Computed values

Compound & Symmetry & System & Method & Remark & Result & measured \\
\hline
Li₂Mn₃GaO₈ & R3̄m, No. 166 & - & DFT (PBEsol) & - & density of states within about 0.4 eV of the Fermi energy 0.247 states/eV per atom; DOS spin polarization near EF -95.48 %; largest on-site spin moment 2.508 Bohr magnetons & - \\
Li₁₃Al₅ & P3̄m1, No. 164 & - & r²SCAN+SOC & - & density of states within about 0.4 eV of the Fermi energy 0.343 states/eV per atom & - \\
ordered ReS₀.₂₅Te₁.₇₅ & P3m1, No. 156 & - & DFT (LDA) & - & density of states within about 0.4 eV of the Fermi energy 0.881 states/eV per atom; largest on-site spin moment 0.020 Bohr magnetons & - \\
Sn₂Ge₃Si₇ & Cm, No. 8 & - & DFT (PBEsol) & - & density of states within about 0.4 eV of the Fermi energy 0.186 states/eV per atom & - \\
WTi₂VS₈ & Cmm2, No. 35 & +3.6% (001) biaxial strain, out-of-plane dimension fixed & DFT (r2SCAN) & - & density of states within about 0.4 eV of the Fermi energy 0.613 states/eV per atom; strain energy Es 31.77 meV atom⁻¹; mean in-plane stress (negative in compression) 6.837 GPa & - \\
TaBi₂SbO₁₀ & P4mm, No. 99 & - & TPSS & - & density of states within about 0.4 eV of the Fermi energy 0.225 states/eV per atom & - \\
manganese & I4/mmm, No. 139 & - & DFT (LDA) & doubtful & density of states within about 0.4 eV of the Fermi energy 1.407 states/eV per atom; largest on-site spin moment 0.000 Bohr magnetons & Mn (γ): ordered moment 2.4 μB (for Mn, antiferromagnetic) \\
V₅P₄Br₄ & Cm, No. 8 & +2% (001) biaxial strain, out-of-plane dimension fixed & DFT (PBE) & - & density of states within about 0.4 eV of the Fermi energy 0.606 states/eV per atom; strain energy Es 4.218 meV atom⁻¹; mean in-plane stress (negative in compression) 1.793 GPa & - \\
Nb2SSe3 & P-6m2 & +1.5% biaxial strain in the (0001) plane, other dimensions held & RPBE & doubtful & density of states within about 0.4 eV of the Fermi energy 0.717 states/eV per atom & - \\
TaBiSb₂O₁₀ & Pm, No. 6 & - & DFT (PBE) & doubtful & density of states within about 0.4 eV of the Fermi energy 0.189 states/eV per atom & - \\
Ge₃Sb₄ & Fd3̄m, No. 227 & - & DFT (PBE) & - & density of states within about 0.4 eV of the Fermi energy 0.688 states/eV per atom; C11 48.30 GPa; C12 45.22 GPa; C44 -3.05 GPa & - \\
FePt₃ & P4/mmm, No. 123 & - & AM05 & - & density of states within about 0.4 eV of the Fermi energy 0.952 states/eV per atom; largest on-site spin moment 3.216 Bohr magnetons & FePt3 (Cu3Au type, Pm-3m): ordered moment 3.3 μB (for Fe, atomically ordered, neutron diffraction) \\
Cu₃ZnF₈ & Cmmm, No. 65 & - & DFT (PBEsol) & - & density of states within about 0.4 eV of the Fermi energy 0.434 states/eV per atom; DOS spin polarization near EF -86.31 %; largest on-site spin moment 0.736 Bohr magnetons & - \\
CoNi₇Al₈ & Pmmm, No. 47 & (001) biaxial strain, ε = -0.5% & DFT (PBE) & - & density of states within about 0.4 eV of the Fermi energy 0.465 states/eV per atom; DOS spin polarization near EF -2.18 %; largest on-site spin moment 0.510 Bohr magnetons; strain energy Es 0.334 meV atom⁻¹; mean in-plane stress (negative in compression) -0.782 GPa & - \\
HfNbC2 & Pmmm & - & DFT (PBE) & - & density of states within about 0.4 eV of the Fermi energy 0.300 states/eV per atom; configurational energy (Pmmn ordering taken as zero) 9.993 meV atom⁻¹ & - \\
CoNi₄Si₁₀ & R3̄m, No. 166 & - & DFT (LDA) & - & density of states within about 0.4 eV of the Fermi energy 0.219 states/eV per atom & - \\
Ta4Pb4C5Ge3 & P3m1 & - & DFT (LDA) & - & density of states within about 0.4 eV of the Fermi energy 0.554 states/eV per atom & - \\
LaMn2Ge2 & I4/mmm & spins alternating (001) planes & DFT (PBE) & - & density of states within about 0.4 eV of the Fermi energy 0.606 states/eV per atom; largest on-site spin moment 2.440 Bohr magnetons & LaMn2Ge2 (ThCr2Si2-type tetragonal, I4/mmm): ordered moment 3.13 μB (for Mn, 28 K, powder neutron diffraction) \\
Ta₃WSe₈ & Cmmm, No. 65 & - & WC & - & density of states within about 0.4 eV of the Fermi energy 0.591 states/eV per atom & - \\
ordered Zr₀.₁₂₅Hf₀.₈₇₅Si & Pmmm, No. 47 & - & rSCAN & - & density of states within about 0.4 eV of the Fermi energy 0.462 states/eV per atom & - \\
spinel LiTi2O4 & Fd-3m & - & DFT (r2SCAN) & - & density of states within about 0.4 eV of the Fermi energy 0.338 states/eV per atom & - \\
TiPt₇Si₅Ge₃ & Pm, No. 6 & ε_[100] = +2.25%, uniaxial & DFT (LDA) & - & density of states within about 0.4 eV of the Fermi energy 0.413 states/eV per atom; strain energy Es 3.188 meV atom⁻¹; uniaxial stress (tension positive) 2.867 GPa & - \\
Ti₃W₃C₅ & Cm, No. 8 & - & DFT (PBEsol) & - & density of states within about 0.4 eV of the Fermi energy 0.358 states/eV per atom & - \\
TaTi₃Se₈ & P3̄m1, No. 164 & (0001) biaxial strain, ε = +1.2% & PBE+D3(BJ) & - & density of states within about 0.4 eV of the Fermi energy 0.382 states/eV per atom; strain energy Es 2.363 meV atom⁻¹; mean in-plane stress (negative in compression) 1.724 GPa & - \\
SbB7N8 & P-6m2 & - & PBE+D3 & - & density of states within about 0.4 eV of the Fermi energy 0.111 states/eV per atom & - \\
Hf3Co2Si3 & Cmcm & - & DFT (PBE) & - & density of states within about 0.4 eV of the Fermi energy 0.712 states/eV per atom & - \\
ordered In₁.₅Al₁.₅N₂P & P3m1, No. 156 & at 6 GPa & DFT (PBE) & - & density of states within about 0.4 eV of the Fermi energy 0.094 states/eV per atom & - \\
TiTaO₄ & Pmn2₁, No. 31 & - & vdW-DF & - & density of states within about 0.4 eV of the Fermi energy 0.474 states/eV per atom; DOS spin polarization near EF 48.63 %; largest on-site spin moment 0.546 Bohr magnetons & - \\
MnVO₄ & P2₁/c, No. 14 & (010) biaxial strain, ε = +0.8% & DFT (LDA) & - & density of states within about 0.4 eV of the Fermi energy 0.514 states/eV per atom; DOS spin polarization near EF 1.55 %; largest on-site spin moment 2.766 Bohr magnetons & - \\
Sn2Re2S7Se & P3m1 & - & DFT (r2SCAN) & - & density of states within about 0.4 eV of the Fermi energy 0.349 states/eV per atom & - \\
In₂Al₄NSb₅ & P3m1, No. 156 & - & DFT (LDA) & - & density of states within about 0.4 eV of the Fermi energy 0.138 states/eV per atom & - \\
ScTaInC & P3̄m1, No. 164 & P3m1 site ordering, fraction of unlike pairs = 0% & SCAN & - & density of states within about 0.4 eV of the Fermi energy 0.387 states/eV per atom & - \\